When CdI2-type MgI2 [P-3m1] (+3.38% shear strain between [1-100] and [11-20]) is calculated with PBE+D3(BJ), the static dielectric constant is 7.5.

In experiments on TiO2 (anatase, I41/amd) at ambient pressure, the static permittivity is 31 (average over directions). We ran DFT (PBEsol) on anatase titanium dioxide (pressure: 9 GPa) and found that its static dielectric constant is 41.6.

Experiment gives P3N5 (amorphous) a static permittivity of 4.4 (film, 298 K, plasma-deposited, independent of frequency). When γ-triphosphorus pentanitride (biaxially strained by -3.6% in the (001) plane) is calculated with DFT-LDA, the static dielectric constant is 10.2.

When hexagonal Li3P [P63/mmc] is calculated with DFT (PBE), the static dielectric constant is 11.9.

We ran DFT (PBE) on HT-lithium cobalt oxide (remark: doubtful) and found that its static dielectric constant is 17.4.

We ran r2SCAN meta-GGA on AgLiBaGeSe4 [I-4, #82] (remark: doubtful) and found that its static dielectric constant is 10.2.

Experiment gives unstrained HfO2 (phase not stated) a static permittivity of 25 (bulk value). We ran DFT-LDA on tetragonal hafnium oxide (biaxially strained by +0.75% in the (001) plane) and found that its static dielectric constant is 58.0.

Experimentally, WSe2 (P63/mmc) has a static permittivity of 9 (along c). When 2H-tungsten diselenide [P6_3/mmc, #194] is calculated with PBE+D3(BJ), the static dielectric constant is 13.3.

We ran DFT (PBEsol) on SnTiBa2O6 [Fm-3m, #225] ((001)-plane biaxial strain: +2.4%, cell clamped out of plane) and found that its static dielectric constant is 50.1.

When MgZnO2 [R-3m] is calculated with DFT-LDA, the static dielectric constant is 15.0.

When GaSc5N6 [P-6m2, #187] is calculated with DFT (PBEsol), the static dielectric constant is 31.0.

As measured, AlN (F-43m) has a static permittivity of 8.07 (film, from the ellipsometric dielectric function). When aluminum nitride [F-43m, #216] (biaxially strained by +1.6% in the (001) plane) is calculated with DFT (PBE), the static dielectric constant is 8.9.